Computed values

1. rock-salt CaO in Fm-3m: GGA-PBEsol static permittivity 15.5; vs expt.: static permittivity = 11.1 (infrared dielectric response)